First-principles data

Task: estimate the r²SCAN+rVV10 result for C$_{24}$H$_{48}$N$_{2}$O$_{2}$ (space group P$\bar{1}$, no. 2).
Answer: pressure derivative of the band gap 103 meV/GPa, theoretical band gap volume deformation potential -1.21 eV, theoretical derivative of the smallest direct gap with respect to ln V -1.54 eV and bulk modulus (K) 11.7 GPa

Q: What does r²SCAN+rVV10 give for C$_{14}$H$_{20}$CoN$_{18}$S$_{2}$ (space group P$\bar{1}$, no. 2)?
A: The pressure derivative of the band gap is -12.5 meV/GPa, the theoretical band gap volume deformation potential is 0.15 eV, the theoretical derivative of the smallest direct gap with respect to ln V is 0.08 eV, the d ln M/d ln V is -0.01 and the bulk modulus (K) is 11.8 GPa.

Task: estimate the r²SCAN+rVV10 result for Pb1 Sn1 Te2 (space group P4/mmm, no. 123).
Answer: pressure derivative of the band gap -69.7 meV/GPa, theoretical band gap volume deformation potential 3.19 eV, theoretical derivative of the smallest direct gap with respect to ln V 3.19 eV and bulk modulus (K) 45.8 GPa

Task: estimate the DFT (r2SCAN) result for CaPt(BO3)2 (space group R-3).
Answer: pressure derivative of the band gap 12.5 meV/GPa, theoretical band gap volume deformation potential -1.64 eV, theoretical derivative of the smallest direct gap with respect to ln V -1.91 eV and bulk modulus (K) 131 GPa

Q: What does DFT (r2SCAN) give for ordered Ge$_{0.4375}$Si$_{0.5625}$ (space group Pm, no. 6)?
A: The pressure derivative of the band gap is -18.0 meV/GPa, the theoretical band gap volume deformation potential is 1.55 eV, the theoretical derivative of the smallest direct gap with respect to ln V is 1.47 eV and the bulk modulus (K) is 86.1 GPa.

Q: What does r²SCAN+rVV10 give for C$_{14}$H$_{10}$Br$_{2}$HgN$_{4}$S$_{2}$ (space group C2/c, no. 15)?
A: The pressure derivative of the band gap is -75.0 meV/GPa, the theoretical band gap volume deformation potential is 0.99 eV, the theoretical derivative of the smallest direct gap with respect to ln V is 0.75 eV and the bulk modulus (K) is 13.2 GPa.

Q: What does r²SCAN+rVV10 give for I2 O15 S4 (space group P1, no. 1)?
A: The pressure derivative of the band gap is -80.4 meV/GPa, the theoretical band gap volume deformation potential is 1.74 eV, the theoretical derivative of the smallest direct gap with respect to ln V is 1.58 eV and the bulk modulus (K) is 21.7 GPa.

Task: estimate the r²SCAN+rVV10 result for Cl1 Cu1 O2 Ra2 (space group R$\bar{3}$m, no. 166).
Answer: pressure derivative of the band gap 59.2 meV/GPa, theoretical band gap volume deformation potential -2.69 eV, theoretical derivative of the smallest direct gap with respect to ln V 0.54 eV and bulk modulus (K) 45.4 GPa

Task: estimate the DFT (r2SCAN) result for Mn1 N2 Sr1 (space group Cmce, no. 64).
Answer: pressure derivative of the band gap 1.3 meV/GPa, theoretical band gap volume deformation potential -0.13 eV, theoretical derivative of the smallest direct gap with respect to ln V -0.11 eV, d ln M/d ln V 0.83 and bulk modulus (K) 95.8 GPa

Q: What does DFT (r2SCAN) give for Cd2 Na4 O10 Si3 (space group C2/c, no. 15)?
A: The pressure derivative of the band gap is 27.6 meV/GPa, the theoretical band gap volume deformation potential is -2.08 eV, the theoretical derivative of the smallest direct gap with respect to ln V is -2.08 eV and the bulk modulus (K) is 75.3 GPa.

Q: What does r²SCAN+rVV10 give for C$_{9}$H$_{12}$O$_{3}$S (space group P2$_{1}$, no. 4)?
A: The pressure derivative of the band gap is -106 meV/GPa, the theoretical band gap volume deformation potential is 1.39 eV, the theoretical derivative of the smallest direct gap with respect to ln V is 0.88 eV and the bulk modulus (K) is 13.1 GPa.

Q: What does DFT (r2SCAN) give for lammerite (copper(II) arsenate) (space group P2$_{1}$/c, no. 14)?
A: The pressure derivative of the band gap is 5.1 meV/GPa, the theoretical band gap volume deformation potential is -0.55 eV, the theoretical derivative of the smallest direct gap with respect to ln V is -1.16 eV, the d ln M/d ln V is 0.16 and the bulk modulus (K) is 109 GPa.

Q: What does r²SCAN+U give for AgNi2GaF8 (space group Cmmm)?
A: The pressure derivative of the band gap is -1.7 meV/GPa, the theoretical band gap volume deformation potential is 0.18 eV, the theoretical derivative of the smallest direct gap with respect to ln V is -0.31 eV, the d ln M/d ln V is 0.02 and the bulk modulus (K) is 107 GPa.

Q: What does DFT (r2SCAN) give for As1 Cl1 F3 K1 (space group P$\bar{1}$, no. 2)?
A: The pressure derivative of the band gap is 54.3 meV/GPa, the theoretical band gap volume deformation potential is -0.93 eV, the theoretical derivative of the smallest direct gap with respect to ln V is -1.45 eV and the bulk modulus (K) is 17.2 GPa.

Task: estimate the DFT (r2SCAN) result for LiSbF4 (space group P213).
Answer: pressure derivative of the band gap 41.5 meV/GPa, theoretical band gap volume deformation potential -1.53 eV, theoretical derivative of the smallest direct gap with respect to ln V -1.53 eV and bulk modulus (K) 36.8 GPa

Task: estimate the r²SCAN+rVV10 result for Nd1 P2 S7 Tl1 (space group P2$_{1}$/c, no. 14) (remark: 4f levels left out).
Answer: pressure derivative of the band gap -50.7 meV/GPa, theoretical band gap volume deformation potential 1.48 eV, theoretical derivative of the smallest direct gap with respect to ln V 1.43 eV and bulk modulus (K) 29.1 GPa

Task: estimate the r²SCAN+U result for Cr1 O6 Sr2 W1 (space group I4/mmm, no. 139).
Answer: pressure derivative of the band gap -11.8 meV/GPa, theoretical band gap volume deformation potential 2.14 eV, theoretical derivative of the smallest direct gap with respect to ln V 1.96 eV, d ln M/d ln V 0.33 and bulk modulus (K) 182 GPa

Task: estimate the DFT (r2SCAN) result for Mg1 S5 Sr2 Zr1 (space group Cmc2$_{1}$, no. 36).
Answer: pressure derivative of the band gap -89.2 meV/GPa, theoretical band gap volume deformation potential 3.30 eV, theoretical derivative of the smallest direct gap with respect to ln V 2.93 eV and bulk modulus (K) 37.0 GPa

Task: estimate the r²SCAN+rVV10 result for robinsonite (Pb$_{4}$Sb$_{6}$S$_{13}$).
Answer: pressure derivative of the band gap -36.4 meV/GPa, theoretical band gap volume deformation potential 1.24 eV, theoretical derivative of the smallest direct gap with respect to ln V 1.24 eV and bulk modulus (K) 34.0 GPa

Task: estimate the r²SCAN+rVV10 result for BiInS (space group Pnma).
Answer: pressure derivative of the band gap -15.1 meV/GPa, theoretical band gap volume deformation potential 0.43 eV, theoretical derivative of the smallest direct gap with respect to ln V -1.10 eV and bulk modulus (K) 28.8 GPa

Task: estimate the DFT (r2SCAN) result for B2 Pb2 S5 (space group P4$_{1}$2$_{1}$2, no. 92).
Answer: pressure derivative of the band gap -11.3 meV/GPa, theoretical band gap volume deformation potential 0.47 eV, theoretical derivative of the smallest direct gap with respect to ln V -0.29 eV and bulk modulus (K) 41.4 GPa

Task: estimate the r²SCAN+U result for LiFeGeO4 (space group Imma).
Answer: pressure derivative of the band gap -7.2 meV/GPa, theoretical band gap volume deformation potential 1.01 eV, theoretical derivative of the smallest direct gap with respect to ln V 1.01 eV, d ln M/d ln V 0.01 and bulk modulus (K) 141 GPa

Q: What does DFT (r2SCAN) give for zinc blende copper(I) chloride (space group F$\bar{4}$3m, no. 216)?
A: The pressure derivative of the band gap is 37.6 meV/GPa, the theoretical band gap volume deformation potential is -2.14 eV, the theoretical derivative of the smallest direct gap with respect to ln V is -2.14 eV and the bulk modulus (K) is 57.0 GPa.
As measured, CuCl (F-43m) has a pressure slope of the gap of 18 meV/GPa and a bulk modulus of 38.1 GPa (powder, high-pressure neutron diffraction).

Task: estimate the r²SCAN+rVV10 result for Al1 O8 Te2 V1 (space group P2$_{1}$/c, no. 14).
Answer: pressure derivative of the band gap -68.2 meV/GPa, theoretical band gap volume deformation potential 3.36 eV, theoretical derivative of the smallest direct gap with respect to ln V 3.19 eV and bulk modulus (K) 49.2 GPa

Q: What does r²SCAN+rVV10 give for C5H5BrN2 (space group P21/c)?
A: The pressure derivative of the band gap is -87.9 meV/GPa, the theoretical band gap volume deformation potential is 1.03 eV, the theoretical derivative of the smallest direct gap with respect to ln V is 0.70 eV and the bulk modulus (K) is 11.7 GPa.

Task: estimate the DFT (r2SCAN) result for Cu1 O24 P6 V3 (space group R3, no. 146).
Answer: pressure derivative of the band gap 25.0 meV/GPa, theoretical band gap volume deformation potential -1.63 eV, theoretical derivative of the smallest direct gap with respect to ln V -1.58 eV, d ln M/d ln V 0.12 and bulk modulus (K) 65.0 GPa

Q: What does DFT (r2SCAN) give for H8 Ir1 O8 Sr2 (space group P2$_{1}$/c, no. 14)?
A: The pressure derivative of the band gap is -7.2 meV/GPa, the theoretical band gap volume deformation potential is 0.43 eV, the theoretical derivative of the smallest direct gap with respect to ln V is 0.19 eV, the d ln M/d ln V is 0.02 and the bulk modulus (K) is 59.9 GPa.

Q: What does r²SCAN+rVV10 give for BaAs (space group Immm)?
A: The pressure derivative of the band gap is -2.1 meV/GPa, the theoretical band gap volume deformation potential is 0.07 eV, the theoretical derivative of the smallest direct gap with respect to ln V is 1.56 eV and the bulk modulus (K) is 34.2 GPa.

Task: estimate the r²SCAN+U result for KNiGa2(PO4)3·2H2O (space group No. 15).
Answer: pressure derivative of the band gap 33.6 meV/GPa, theoretical band gap volume deformation potential -2.56 eV, d ln M/d ln V -0.02 and bulk modulus (K) 76.3 GPa

Q: What does r²SCAN+U give for Bi1 Ca2 Mn1 O6 (space group P2$_{1}$/m, no. 11)?
A: The pressure derivative of the band gap is -36.5 meV/GPa, the theoretical band gap volume deformation potential is 4.74 eV, the theoretical derivative of the smallest direct gap with respect to ln V is 4.18 eV, the d ln M/d ln V is 0.29 and the bulk modulus (K) is 130 GPa.

Q: What does r²SCAN+rVV10 give for AgGaTe2 (space group I-42d)?
A: The pressure derivative of the band gap is 72.5 meV/GPa, the theoretical band gap volume deformation potential is -3.58 eV, the theoretical derivative of the smallest direct gap with respect to ln V is -3.58 eV and the bulk modulus (K) is 49.4 GPa.
In experiments on AgGaTe2 (I-42d), the bulk modulus is 35.7 GPa (chalcopyrite).

Q: What does DFT (r2SCAN) give for Ca2 O2 Se2 Sn1 (space group C2/m, no. 12)?
A: The pressure derivative of the band gap is 29.0 meV/GPa, the theoretical band gap volume deformation potential is -1.63 eV, the theoretical derivative of the smallest direct gap with respect to ln V is -1.40 eV and the bulk modulus (K) is 56.1 GPa.